Calculated properties

LDA run on TaO (tantalum oxide) in R-3m (remark: without LO-TO splitting) finished: ω_max(Γ) = 350 cm^-1
GGA-PBEsol run on B3P2Sb in P3m1, +0.5% biaxial strain parallel to (0001) (remark: without LO-TO splitting) finished: ω_max(Γ) = 790 cm^-1
GGA-PBEsol run on BaCdCu intermetallic in P-6m2 (remark: without LO-TO splitting) finished: ω_max(Γ) = 141 cm^-1
GGA-PBEsol run on SrLuAuSTe2 in Cmcm (remark: without LO-TO splitting) finished: ω_max(Γ) = 237 cm^-1
GGA-PBEsol run on Sr2Nb2S7 (strontium niobium sulfide) in Cmc2_1 (remark: without LO-TO splitting) finished: ω_max(Γ) = 444 cm^-1
GGA-PBEsol run on Na2Bi2O2SSe in P4mm, +0.75% [001] uniaxial strain (remark: without LO-TO splitting) finished: ω_max(Γ) = 436 cm^-1
GGA-PBEsol run on BaSnTe2 (barium tin telluride) in R-3m (remark: without LO-TO splitting) finished: ω_max(Γ) = 117 cm^-1
GGA-PBEsol run on CuGaCl4 in I-4, +2% biaxial strain in the (001) plane (remark: without LO-TO splitting) finished: ω_max(Γ) = 353 cm^-1
HSE run on NiSi (nickel silicide) in Pmmn, strained +1.5% in shear between [010] and [100] (remark: without LO-TO splitting) finished: ω_max(Γ) = 420 cm^-1; vs lab value: NiSi (Pnma): highest zone-centre phonon 398 cm⁻¹ (film, Raman scattering at room temperature)
rVV10 run on Mo3SnS7Te in P3m1, +1% uniaxial strain along [1-100] (remark: without LO-TO splitting) finished: ω_max(Γ) = 412 cm^-1
HSE run on Lu4SnC2Sb in P-6m2 (remark: without LO-TO splitting) finished: ω_max(Γ) = 524 cm^-1
HSE run on SrLaCuGa in F-43m (remark: without LO-TO splitting) finished: ω_max(Γ) = 135 cm^-1
GGA-PBEsol run on YMnF6 (yttrium manganese fluoride) in Fm-3m (remark: without LO-TO splitting) finished: ω_max(Γ) = 618 cm^-1
GGA-PBEsol run on YPt2Ag intermetallic in I4/mmm (remark: without LO-TO splitting) finished: ω_max(Γ) = 192 cm^-1
PET-OMAD-S (machine-learned potential) run on La2Ag2O5 (lanthanum silver oxide) in C2/m (remark: without LO-TO splitting) finished: ω_max(Γ) = 517 cm^-1
GGA-PBEsol run on Sc3RhZn2 intermetallic in P4/mmm, lattice fixed to that of Y3RhZn2 (remark: without LO-TO splitting) finished: ω_max(Γ) = 215 cm^-1
LDA run on TiRhAg2 intermetallic in I4/mmm (remark: without LO-TO splitting) finished: ω_max(Γ) = 249 cm^-1
GGA-PBEsol run on β-HgS in F-43m (remark: without LO-TO splitting) finished: ω_max(Γ) = 171 cm^-1; vs lab value: HgS (F-43m): highest zone-centre phonon 177 cm⁻¹ (film, optical spectra)
MACE-MPA-0 (machine-learned potential) run on Rb2In2PbSn in P4mm, +3.6% shear strain between [001] and [110] (remark: without LO-TO splitting) finished: ω_max(Γ) = 109 cm^-1
PET-OMat-S (machine-learned potential) run on Sc4ZrTiIn6 intermetallic in I4/mmm (remark: without LO-TO splitting) finished: ω_max(Γ) = 230 cm^-1
HSE run on AuCu2Zn in P4/mmm (remark: without LO-TO splitting) finished: ω_max(Γ) = 194 cm^-1
GGA-PBEsol run on HfAu5Al4 intermetallic in P4/mmm (remark: without LO-TO splitting) finished: ω_max(Γ) = 285 cm^-1
r²SCAN run on L12 Pt3In (remark: without LO-TO splitting) finished: ω_max(Γ) = 182 cm^-1
r²SCAN run on Be2Cd2SeTe3 in Amm2 (remark: without LO-TO splitting) finished: ω_max(Γ) = 456 cm^-1